Simulation summary

formula; symmetry; case; functional; remark; calculated band gap [eV]; expt.
Ga2ScAsS3; Cm; -; DFT (r2SCAN); -; 1.25; -
palmierite-type Ba3Nb2O8; -; (10-10) biaxial strain, ε = -1%; DSH; -; 7.61; -
ferroelectric orthorhombic hafnium oxide; -; -; DD-RSH-CAM; -; 7.05; HfO2 (phase not stated): band gap = 5.6 eV (approximate, gate dielectric)
ordered CuGaSe1.5Te0.5; C2, monoclinic; -; hybrid DFT (HSE06); -; 1.32; -
ZrV3In2C2; P3m1, trigonal; -; hybrid DFT (HSE06); -; 0.00; -
w-BN; P63mc; -1% biaxial strain in the (11-20) plane; revM11; -; 11.89; unstrained BN (hexagonal, P63/mmc): band gap = 5.97 eV (single crystal)
LaRhF6; R-3, rhombohedral; -; DSH; -; 8.53; -
Ba3La4O9; R32, rhombohedral; -; hybrid DFT (HSE06); -; 4.41; -
W2CrSe4Te2; P3m1, trigonal; uniaxial strain ε = -1.2% along [0001]; rVV10; "not the ground state; doubtful"; 0.62; -
Sc3RbCu2O6; C2/m, monoclinic; -; LDA+U; -; 2.76; -
Cu7Si; Fm-3m, cubic; -; hybrid DFT (HSE06); -; 0.00; -
ordered MgS0.5Te0.5; R3m, rhombohedral; -; DFT (PBEsol); -; 1.38; -
MgZn2Se3; P3m1; -; r2SCAN+D3(BJ); -; 2.11; -
LuWO4; P2/c, monoclinic; +2.4% biaxial (010) strain at constant perpendicular cell length; hybrid DFT (HSE06); -; 0.00; -
ZrNb3C3; R3m, rhombohedral; at 1.5 gigapascals; N12; -; 0.00; -
SrHgO2; P63/mmc; -; r2SCAN+D3(BJ)-ATM; -; 2.87; -
CsLaIn2I6; R3, rhombohedral; (0001) biaxial strain, ε = -0.8%; hybrid DFT (HSE06); -; 2.91; -
TaNi6Tl; P4/mmm, tetragonal; -; HISS; -; 0.00; -
ScHBrI; R3m, rhombohedral; -; B3LYP; -; 3.51; -
barium zincate (BaZnO2); Cmcm, orthorhombic; (010) biaxial strain, ε = +1%; DD-r2SCANH; -; 4.87; -
GeSi2; P-3m1, trigonal; -; hybrid DFT (HSE06); -; 1.11; -
In5AlP6; Pmm2, orthorhombic; using the In5AlAs6 cell parameters; r2SCAN0; -; 1.87; -
Sn5GeSi3C3; Cm, monoclinic; (010) biaxial strain, ε = +2%; PBEsol+D3(BJ); -; 0.00; -
YInCu2O4; R-3m, rhombohedral; (1,1) superlattice; HSEsol; -; 1.84; -
LT-zirconium molybdate; -; -; hybrid DFT (HSE06); -; 4.65; -
ordered Mg0.5Hg0.5F2; P4/mmm, tetragonal; -; hybrid DFT (HSE06); -; 4.10; -
ordered AlP0.5Sb0.5; R3m, rhombohedral; at 2 gigapascals; MVS; -; 0.78; -
cadmium metasilicate (CdSiO3); R-3, rhombohedral; -; evGW0@r2SCAN; -; 4.69; CdSiO3 (P21/c): band gap = 5.1 eV (powder, 10 K, synchrotron UV-VUV luminescence excitation edge)
Ra2ZnF6; P-3m1, trigonal; using the Ba2ZnF6 cell parameters; DFT (r2SCAN); -; 6.62; -
lithium peroxide (LiO); P4_2/mnm, tetragonal; at 5 gigapascals; DFT (PBEsol); -; 3.15; LiO (P63/mmc) at ambient pressure: optical gap = 3.0 eV (powder, 295 K, UV/Vis diffuse reflectance)
Cs2HgSnS4; C2; -; hybrid DFT (HSE06); -; 2.85; -
ordered Cs0.5K0.5NaSe; P4mm, tetragonal; -; mBJ; -; 3.93; -